Simulation summary

Formula	Space group	Case	measured	Theory	Remark	Result
BaB₂ZrO₆	R-3, #148	-2% biaxial strain in the (0001) plane	unstrained BaB2ZrO6 (R3c): volume 13.07 Å³/atom (diffraction)	PBEsol	-	mean atomic volume 12.9 Å^3/atom
CaVPt	Pbcm, #57	-	-	PBE	-	magnetic moment 0.00 μ_B/atom
H2Sb2TiO6	P-3m1	-	-	MACE-MPA-0+D3(BJ) (machine-learned potential)	without LO-TO splitting	maximum zone-center phonon frequency (no LO-TO splitting) 1837 cm^-1
GeAsSe	-	isolated sheet, +2% biaxial strain in its plane	-	PBEsol	-	VBM depth below vacuum 5.70 eV
Al₃GaP₄	P-43m, #215	-0.75% uniaxial strain along [001]	-	HSE06@PBE	-	theoretical smallest valence-to-conduction band gap at the same k-point 2.238 eV
Cd₃HgS₄	Pm, #6	-	-	PBE+D3(BJ)	-	mean atomic volume 25.4 Å^3/atom
K₃NaCr₂O₈	P-3m1, #164	-	-	HSE06	-	theoretical smallest valence-to-conduction band gap at the same k-point 4.342 eV
Pb₂AlTaO₆	P4/mmm, #123	-	-	PBE	doubtful: it includes the strain energy of another functional's geometry	enthalpy of formation -2.17 eV/atom
NiCu5	C2/m	-2.25% biaxial strain in the (001) plane, other dimensions held	-	PET-OMat-S (machine-learned potential)	-	strain energy per atom 14.43 meV per atom; average in-plane stress (σxx + σyy)/2 (tensile > 0) -9.551 GPa
Zr₂CrB₂	P4/mbm, #127	+2% biaxial strain in the (001) plane	-	PET-OMat-S (machine-learned potential)	not the ground state	strain energy per atom 10.47 meV per atom; average in-plane stress (σxx + σyy)/2 (tensile > 0) 6.152 GPa
Sn₂SSe₃	-	isolated sheet	-	HSE06	doubtful	VBM depth below vacuum 6.67 eV
SnSi3O8	Immm	+1.5% biaxial strain in the (010) plane	-	PBEsol	-	maximum first-shell bond length around silicon 2.006 angstrom
MgY₄Ni	F-43m, #216	-	-	PBE	-	magnetic moment 0.00 μ_B/atom
Ag₂SeP	R-3m, #166	-	-	PBEsol	-	unit-cell parameter a 3.787 angstrom; lattice parameter c 17.69 angstrom; density 7.382 g/cm³; avg. NN distance rNN 2.604 angstrom; shortest P–X distance (X in the first shell) 2.569 angstrom; maximum first-shell bond length around phosphorus 2.569 angstrom
InGa₃TeSe₃	P3m1, #156	-2.4% biaxial strain in the (0001) plane	-	r2SCAN+D4	-	theoretical smallest valence-to-conduction band gap at the same k-point 1.207 eV
MgLu₂O₄	I4/mmm, #139	at 6 GPa	-	LDA	-	unit-cell parameter a 3.625 angstrom; lattice parameter c 11.21 angstrom; density 9.886 g/cm³; avg. NN distance rNN 1.946 angstrom; shortest O–X distance (X in the first shell) 1.812 angstrom; maximum first-shell bond length around oxygen 2.056 angstrom